DFT results

We ran PBEsol on ordered In0.2Ga0.8N in No. 160 (under biaxial strain of +3% in the (0001) plane) and found that its cell volume per atom is 12.9 Å³ per atom.
When ordered Na0.5Li0.5NbO3 in No. 146 (under biaxial strain of -1.6% in the (0001) plane) is calculated with PBE, the length of lattice vector a is 5.237 angstrom, the cell parameter along the c axis is 15.24 angstrom, the ρ is 4.290 g/cc, the mean nearest-neighbour (NN) spacing is 1.957 angstrom, the shortest Li–X distance (X in the first shell) is 2.161 angstrom and the longest Li bond length in the first coordination shell is 2.367 angstrom.
When SiWO5 in No. 38 is calculated with LDA, the average DOS within approximately ±0.2 eV of the Fermi level is 0.148 states/eV per atom.
When GeSiN2O in Cm (-1.5% biaxial strain in the (001) plane) is calculated with r2SCAN (remark: without LO-TO splitting), the maximum zone-center phonon frequency (no LO-TO splitting) is 1013 cm^-1.
We ran PBEsol on MnFeCo2Ni4 in Pmm2 (+2.25% biaxial strain in the (001) plane) and found that its longest Ni bond length in the first coordination shell is 2.519 angstrom and its strain component in the direction normal to (001) is -2.522 %.
When LiCa4GaAs4 in No. 8 is calculated with PET-OMat-S (machine-learned potential), the lowest Γ-point phonon frequency excluding acoustic modes (imaginary reported as negative) is 78.55 cm^-1.
We ran PBE+U on Na2CoSn2O6 in No. 43 and found that its cell volume per atom is 16.8 Å³ per atom.
When Cs2LiLuCl6 in No. 166 is calculated with LDA, the enthalpy of formation is -2.33 eV atom⁻¹.
When PbSi4 in No. 160 is calculated with WC, the average DOS within approximately ±0.2 eV of the Fermi level is 0.146 states/eV per atom.
We ran SevenNet-l3i5 (machine-learned potential) on sarcopside-type Ni3P2O8 and found that its cell volume per atom is 11.0 Å³ per atom. Experiment gives it a volume of 10.65 Å³/atom (diffraction).
When Zr6NbN7 in No. 166 (-1.5% equibiaxial strain in (0001), other strain components zero) is calculated with BLYP, the average DOS within approximately ±0.4 eV of the Fermi level is 0.330 states/eV per atom.
We ran PET-OMat-S (machine-learned potential) on FePdPt2 in I4/mmm and found that its cell volume per atom is 14.8 Å³ per atom.